* InGa3N3Sb [P3m1, No. 156], (0001) biaxial strain, ε = -0.5%: rev-vdW-DF2 (0001) out-of-plane strain 0.138 %
* Ca2HfZrO6 [Fm-3m]: HSEsol calculated direct band gap 5.009 eV
* magnesium orthogermanate [P-3m1, No. 164], (0001) biaxial strain, ε = -0.5%: PBE calculated direct band gap 3.348 eV [lab value: Mg2GeO4 (spinel, Fd-3m): optical gap = 5.1 eV (film, spectroscopic ellipsometry)]
* fluorite-type AuGa2: rSCAN mean atomic volume 19 Å³/atom [lab value: volume = 18.57 Å³/atom (diffraction)]
* CaPd2 [Fd-3m], on the lattice of BaPd2: LDA density of states within about 0.2 eV of the Fermi energy 0.595 states/eV per atom
* Li2CdSiO4 [C2/m, No. 12], (001) biaxial strain, ε = -2.4%: PBEsol CBM effective mass 0.47 m_0
* Pb2Ge3Si3 [Cm, No. 8], using the Sn2Ge3Si3 cell parameters: PBEsol (remark: doubtful) density of states within about 0.2 eV of the Fermi energy 0.061 states/eV per atom
* K4AgAuP2 [Cm]: optB88-vdW (remark: doubtful: it includes the strain energy of another functional's geometry) ΔE relative to the C2/m ordered structure (100% unlike pairs) 0.371 meV/atom
* HfSiO4 [Cmmm]: HSE06 calculated energy gap 3.6 eV [lab value: HfSiO4 (amorphous): band gap = 6.0 eV]
* Cs2CdSeSO6 [R-3m, No. 166], ordering with R-3m symmetry, 100% of pairs unlike: PBEsol E_form -1.5 eV per atom
* In2Ga4ScAlSe12 [P1, No. 1]: PBEsol CBM effective mass 0.18 m_0
* Cd4SnSe4Te [R3m, No. 160]: PBE density of states within about 0.2 eV of the Fermi energy 0.143 states/eV per atom